Computed values

hexagonal Ba2Hf2P3I3 (P-6m2) was studied in LDA, where its near-Fermi-level density of states (DOS, window half-width ≈ 0.2 eV) equals 0.244 states/eV per atom. Mg3Sb2As2P2 (Cmm2) (+0.5% uniaxial strain along [010]) was studied in PBEsol, where its near-Fermi-level density of states (DOS, window half-width ≈ 0.2 eV) equals 0.252 states/eV per atom, its elastic strain energy equals 0.039 meV per atom and its uniaxial stress (tension positive) equals 0.155 GPa. Within revPBE, PtAu (P4/mmm) (-1% biaxial strain in the (110) plane) is found to have a near-Fermi-level density of states (DOS, window half-width ≈ 0.2 eV) of 0.848 states/eV per atom, an average Fermi velocity of 4.694 10⁵ m/s, an elastic strain energy of 1.336 meV per atom and an average in-plane stress (tensile positive) of -1.059 GPa. SrRuO3 (I4/mcm) (+3.6% uniaxial strain along [100], other dimensions held) was studied in PBEsol, where its near-Fermi-level density of states (DOS, window half-width ≈ 0.2 eV) equals 0.573 states/eV per atom, its spin polarization around the Fermi energy equals -20.82 %, its maximum local spin moment equals 1.120 Bohr magnetons, its elastic strain energy equals 11.98 meV per atom and its uniaxial stress (tension positive) equals 9.023 GPa. When unstrained SrRuO3 (Pnma) is measured, the ordered moment is 1.4 μB (for Ru, neutron powder diffraction). B2 ZrOs was studied in PBEsol, where its near-Fermi-level density of states (DOS, window half-width ≈ 0.2 eV) equals 0.239 states/eV per atom. monoclinic ordered Hf0.25Ti0.75Si0.75Ge0.25 (Pm) (-1% uniaxial strain along [001]) was studied in rev-vdW-DF2, where its near-Fermi-level density of states (DOS, window half-width ≈ 0.2 eV) equals 0.299 states/eV per atom. Ti3Mn3InSb (Amm2) was studied in PBEsol (remark: doubtful), where its near-Fermi-level density of states (DOS, window half-width ≈ 0.2 eV) equals 0.851 states/eV per atom, its spin polarization around the Fermi energy equals -14.89 % and its maximum local spin moment equals 2.411 Bohr magnetons. Within LDA, cubic Laves phase HfV2 (+2% biaxial strain in the (001) plane, other dimensions held) is found to have a near-Fermi-level density of states (DOS, window half-width ≈ 0.2 eV) of 2.256 states/eV per atom.